DFT results

We ran r2SCAN on Ra3Ga2N4 [No. 52] (remark: without LO-TO splitting) and found that its ω_max(Γ) is 598 cm⁻¹.

When Cs3Au3Sb2 [No. 166] is calculated with r2SCAN+rVV10 (remark: without LO-TO splitting), the ω_max(Γ) is 186 cm⁻¹.

We ran r2SCAN on RaZrO3 [No. 221] (remark: without LO-TO splitting) and found that its ω_max(Γ) is 452 cm⁻¹.

When TbInTa2O8 [No. 3] is calculated with r2SCAN (remark: without LO-TO splitting), the ω_max(Γ) is 820 cm⁻¹.

We ran HSE06 on lithium hafnate [No. 15] (remark: without LO-TO splitting) and found that its ω_max(Γ) is 763 cm⁻¹.

When Li2TlLuO4 [No. 26] is calculated with r2SCAN (remark: without LO-TO splitting), the ω_max(Γ) is 649 cm⁻¹.

We ran r2SCAN+rVV10 on scheelite-type silver perrhenate (remark: without LO-TO splitting) and found that its ω_max(Γ) is 955 cm⁻¹. Measurements on AgReO4 (I41/a) find a highest zone-centre phonon of 943 cm⁻¹ (powder, Raman).

We ran LDA on AlMoO4 [No. 12] (remark: without LO-TO splitting) and found that its ω_max(Γ) is 873 cm⁻¹.